With r²SCAN, from the optical spectrum, we obtain for LiCaSn4 (P4/mmm, No. 123) an intraband plasma energy ħω_p of 6.10 eV.
Calculations on HfO (Pm-3m, No. 221) with r2SCAN meta-GGA yield a ΔEf of -2.60 eV atom⁻¹.
Calculations on MnAs2 (Pnnm, No. 58) with r2SCAN meta-GGA yield a magnetization M of 0.00 Bohr magnetons per atom.
Calculations on BaAl(BO3)F2 (P-62c) with HSE06 hybrid DFT yield a calculated direct band gap of 8.40 eV. Experimentally, BaAl(BO3)F2 (P-62c) has an optical gap of 7.52 eV (UV absorption edge).
With DFT (PBEsol), we obtain for Li2PtAl (F-43m, No. 216) a ρ(300 K) for 8 nm × 8 nm wire of 20.0 μΩ cm.
Calculations on ScZr2Ga (P4/mmm, No. 123) with PET-OMat, quasi-harmonic to first order (on a structure that the potential relaxed and DFT didn't) yield an average linear thermal expansion coefficient at 300 K (machine-learning potential) of 10.3 ppm/K, a Grüneisen parameter γ at 300 K (MLIP) of 1.37, a linear thermal expansion coefficient along the a axis at 300 K from a machine-learning potential of 5.4 ppm/K, an αb (300 K, MLIP) of 5.4 ppm/K and a MLIP-predicted c-axis CTE at 300 K of 20.2 ppm/K.
Calculations on MgPbSn (R3m) with r2SCAN meta-GGA yield a calculated Eg of 0.00 eV.
Calculations on Cs2Ge2IBr5 (Pm, No. 6) with r²SCAN+rVV10 yield an electron band mass of 0.16 m_0.